PET-OMat-S (machine-learned potential) run on Sn2CoZnS4 (space group #123) (remark: without LO-TO splitting) finished: highest optical phonon frequency at Γ = 449 1/cm
PET-OMAD-S (machine-learned potential) run on BePb2S2Se (space group #156) (remark: without LO-TO splitting) finished: highest optical phonon frequency at Γ = 438 1/cm
r²SCAN run on LaB6 (lanthanum hexaboride) (space group #221), shear strain of +4.5% between the [110] and [001] directions (remark: without LO-TO splitting) finished: highest optical phonon frequency at Γ = 1260 1/cm; vs observed: unstrained LaB6 (Pm-3m): highest zone-centre phonon 1242 cm⁻¹ (A1g mode, Raman)
PET-OMat-S (machine-learned potential) run on HfWSi4 (space group #38) (remark: without LO-TO splitting) finished: highest optical phonon frequency at Γ = 399 1/cm
PBE+D3(BJ) run on Na2MgSn (space group P63/mmc) (remark: doubtful: the cell isn't fully relaxed; without LO-TO splitting) finished: highest optical phonon frequency at Γ = 379 1/cm
PET-OMat-S (machine-learned potential) run on La2VRuO6 (space group #123) (remark: not the ground state; without LO-TO splitting) finished: highest optical phonon frequency at Γ = 710 1/cm
MACE-MPA-0 (machine-learned potential) run on RhNiAl2 (space group #123) (remark: without LO-TO splitting) finished: highest optical phonon frequency at Γ = 367 1/cm
MACE-MPA-0 (machine-learned potential) run on CuZn6O7 (space group #44) (remark: without LO-TO splitting) finished: highest optical phonon frequency at Γ = 500 1/cm
MACE-MPA-0 (machine-learned potential) run on Cr3NbN4 (space group #123) (remark: without LO-TO splitting) finished: highest optical phonon frequency at Γ = 467 1/cm
PET-MAD-S 1.6 (machine-learned potential) run on In2GaAlN4 (space group #8) (remark: without LO-TO splitting) finished: highest optical phonon frequency at Γ = 710 1/cm
optB86b-vdW run on CaSrO4 (space group I422) (remark: without LO-TO splitting) finished: highest optical phonon frequency at Γ = 844 1/cm
PBEsol run on Rb2PtI6 (space group Fm-3m), -3% biaxial strain in the (001) plane (remark: doubtful: the smearing may have much effect on the result; without LO-TO splitting) finished: highest optical phonon frequency at Γ = 185 1/cm
GFN1-xTB (tight binding) run on W3SnS4Se4 (space group #25) (remark: doubtful: it relaxed to a cell whose proportions differ from the given one's by over 8%; without LO-TO splitting) finished: highest optical phonon frequency at Γ = 393 1/cm
PBE+D3(BJ) run on CaHBr (space group P4/nmm), +1% biaxial strain in the (001) plane (remark: without LO-TO splitting) finished: highest optical phonon frequency at Γ = 1009 1/cm
LDA run on B2 MgSc (space group #221), -1% axial strain in the [110] direction (remark: without LO-TO splitting) finished: highest optical phonon frequency at Γ = 282 1/cm
SevenNet-0 (machine-learned potential) run on SnWS3Se (space group #46) (remark: without LO-TO splitting) finished: highest optical phonon frequency at Γ = 316 1/cm
PBEsol run on InAuO (space group P4/mmm) (remark: without LO-TO splitting) finished: highest optical phonon frequency at Γ = 271 1/cm
EAM (force field) run on β-AlPt (remark: without LO-TO splitting) finished: highest optical phonon frequency at Γ = 199 1/cm
SevenNet-0 (machine-learned potential) run on MgZnAsF (space group #156), at 4 GPa (remark: without LO-TO splitting) finished: highest optical phonon frequency at Γ = 297 1/cm
SevenNet-l3i5 (machine-learned potential) run on TaNbC2 (space group #164) (remark: without LO-TO splitting) finished: highest optical phonon frequency at Γ = 550 1/cm
PET-OMat-S (machine-learned potential) run on ZnSiN2 (space group R-3m) (remark: without LO-TO splitting) finished: highest optical phonon frequency at Γ = 709 1/cm
PET-OMat-S (machine-learned potential) run on TiNb2N3 (space group #123) (remark: without LO-TO splitting) finished: highest optical phonon frequency at Γ = 569 1/cm
MACE-MPA-0 (machine-learned potential) run on HfTi3Si8 (space group #44) (remark: without LO-TO splitting) finished: highest optical phonon frequency at Γ = 413 1/cm
PBEsol run on NaSrHg2 (space group #225) (remark: without LO-TO splitting) finished: highest optical phonon frequency at Γ = 147 1/cm
PBE run on PtCoSi (space group #216) (remark: without LO-TO splitting) finished: highest optical phonon frequency at Γ = 371 1/cm
PBEsol run on SrCl2 (strontium chloride) (space group #58), in the unit cell of CaCl2 (remark: without LO-TO splitting) finished: highest optical phonon frequency at Γ = 261 1/cm
r²SCAN run on HfZrC2 (space group #123) (remark: without LO-TO splitting) finished: highest optical phonon frequency at Γ = 569 1/cm
SevenNet-l3i5 (machine-learned potential) run on LuTaO4 (lutetium tantalate) (space group #65) (remark: without LO-TO splitting) finished: highest optical phonon frequency at Γ = 788 1/cm
revPBE+D3 run on Al5P4Bi (space group I-4) (remark: without LO-TO splitting) finished: highest optical phonon frequency at Γ = 433 1/cm
PET-MAD-S 1.6 (machine-learned potential) run on ZnRuP2 (space group #160) (remark: without LO-TO splitting) finished: highest optical phonon frequency at Γ = 428 1/cm
PET-MAD-S 1.6+D3(BJ) (machine-learned potential) run on tellurium-I (remark: without LO-TO splitting) finished: highest optical phonon frequency at Γ = 135 1/cm; vs observed: highest zone-centre phonon 141.2 cm⁻¹ (powder, Raman)
PBEsol run on MoS2 (molybdenum disulfide), two-dimensional crystal (remark: without LO-TO splitting) finished: highest optical phonon frequency at Γ = 472 1/cm